DFT results

Formula & Space group & expt. & Functional & Result \\
\hline
Be7C2N2 & P-4m2 & - & r2SCAN & total magnetic moment per atom 0.00 μB per atom \\
Na2HfNbSi2O12P & Cc & - & r2SCAN & elastic shear modulus 55 GPa; elastic modulus 139 GPa \\
Hf5Y2La3N10 & C2/m & - & PBEsol & bulk modulus K 206 GPa \\
ZnCd2CuS4 & I-42m & - & r2SCAN & V/N 21.8 Å³/atom \\
Nb3Sb4Te3 & Im-3m & - & r2SCAN+rVV10 & total magnetic moment per atom 0.00 μB per atom \\
TaZr3Ca23KO32 & Cm & - & r2SCAN0 & ρ 3.71 g/cm3 \\
germanium disulfide & Ibam & GeS2 (I-42d): volume = 22.88 Å³/atom (diffraction) & HSE06+D3 & V/N 24.7 Å³/atom \\
monoclinic VTe2 & C2/m & - & r2SCAN+rVV10 & ρ 6.53 g/cm3; signed distance to the hull of all other phases (positive above) 93 meV atom⁻¹; cohesive energy per atom 3.77 eV atom⁻¹; electronic DOS g(E_F) 0.53 per eV per atom \\